rev-vdW-DF2 gives a neutral Ga-on-Au antisite in AuGaAl (I-4m2) (under +4.5% of biaxial strain in the (001) plane, 24-atom cell) a density of states within about 0.4 eV of the Fermi level of 0.295 states/eV per atom. HSE06@PBE gives the (001) surface plane of stolzite (PbWO$_{4}$) (8.7 Å film) an ionization potential of 7.34 eV. In the lab, MgSiN2 (Pna21) shows a smallest direct gap of 6.35 eV (film, optical transmittance). DFT (PBEsol) predicts that the (11-20) surface plane of MgSiN$_{2}$ (P3m1, trigonal) (7.7 Å film) has a theoretical smallest direct gap of 1.696 eV. When Ag (Fm-3m) is measured, the volume is 17.05 Å³/atom (293 K, diffraction). DFT (LDA) predicts that face-centered cubic Ag has a volume of 16.0 Å³/atom. Measurements on MgO (Fm-3m) find a band gap of 7.7 eV (direct, optical). PBE+D3 predicts that rock-salt MgO has a theoretical band gap of 4.37 eV. r²SCAN+rVV10 predicts that NbW2SnS8 (P-6m2) has a lattice constant a of 3.313 Å and a lattice constant c of 24.63 Å. r²SCAN+D3(BJ) predicts that TiMoS$_{2}$Se$_{2}$ (P3m1, trigonal) has a density of states within about 0.4 eV of the Fermi level of 0.264 states/eV per atom. DFT (PBEsol) gives the (001) surface plane of Ti$_{3}$O$_{5}$ (Cmcm, orthorhombic) (9.9 Å film) a work function of 3.18 eV.